Ga3Al2P3Bi2 (R3m)
functional: MACE-MPA-0 (machine-learned potential)
volume: 25.5 A^3/atom

cubic CGaSc$_3$ (Pm$\bar{3}$m, cubic)
functional: r2SCAN meta-GGA
volume: 17.9 A^3/atom

orthorhombic Cu$_{12}$SbSn$_3$ (Pmm2, orthorhombic)
functional: DFT (PBE)
volume: 14.8 A^3/atom

TaSbO5 (Pm), +1.6% biaxial strain in the (100) plane
functional: DFT-LDA
volume: 13.7 A^3/atom

hexagonal Cu$_2$SSe (P$\bar{6}$m2, hexagonal)
functional: MACE-MPA-0 (machine-learned potential)
volume: 16.0 A^3/atom

hexagonal AsNa$_3$ (P6$_3$/mmc, hexagonal)
functional: DFT-LDA
volume: 23.2 A^3/atom
experiment: volume 25.17 Å³/atom (diffraction)

W2MoNbSe8 (P3m1), at 4 GPa
functional: DFT-LDA
volume: 18.8 A^3/atom

cubic CdPb$_3$Te$_4$ (Pm$\bar{3}$m, cubic), (001)-plane biaxial strain: +1.6%
functional: PET-OMAD-S (machine-learned potential)
volume: 32.9 A^3/atom

CsCl-type HgMn (Pm-3m)
functional: DFT (PBEsol)
volume: 16.9 A^3/atom
experiment: volume 18.38 Å³/atom (diffraction)

tetragonal Cd$_2$SSe (P$\bar{4}$m2, tetragonal)
functional: DFT (PBEsol)
volume: 26.5 A^3/atom

Cd5S3SeTe (Imm2)
functional: MACE-MPA-0 (machine-learned potential)
volume: 28.9 A^3/atom

cubic BiO$_3$Ti (Pm$\bar{3}$m, cubic)
functional: r2SCAN meta-GGA
volume: 12.2 A^3/atom

MoSSe (P63mc)
functional: PBE+D3(BJ)
volume: 18.4 A^3/atom

tetragonal PbPtSeTe (P4/mmm, tetragonal)
functional: PET-OMAD-S (machine-learned potential)
volume: 23.9 A^3/atom

orthorhombic KO$_6$ScSn$_2$ (Amm2, orthorhombic)
functional: revTPSS
volume: 13.6 A^3/atom

Mn2FeCo (Pmm2), +2% uniaxial strain along [001]
functional: MEAM (force field)
volume: 11.8 A^3/atom

cubic Ba$_2$BiO$_6$Ta (Fm$\bar{3}$m, cubic), +1% [111] uniaxial strain
functional: PET-MAD-S 1.6 (machine-learned potential)
volume: 15.9 A^3/atom

orthorhombic AgCoCuO$_2$ (Pnma, orthorhombic)
functional: PBE+U
volume: 12.9 A^3/atom

Sr2HfZrO6 (P4/mcc)
functional: MACE-MPA-0 (machine-learned potential)
volume: 14.2 A^3/atom

beta-GaNi
functional: r2SCAN meta-GGA
volume: 11.9 A^3/atom
experiment: volume 12.09 Å³/atom (diffraction)

PtCuAl4 (Cmmm)
functional: DFT (PBE)
volume: 17.2 A^3/atom

C3Si5 (R3m)
functional: DFT (PBEsol)
volume: 12.1 A^3/atom

tetragonal Cu$_5$Ni (P4/mmm, tetragonal), +0.5% [100] uniaxial strain
functional: MEAM (force field)
volume: 11.7 A^3/atom

zinc-blende CdS (F-43m)
functional: DFT (PBEsol)
volume: 24.7 A^3/atom
experiment: volume 24.81 Å³/atom (diffraction)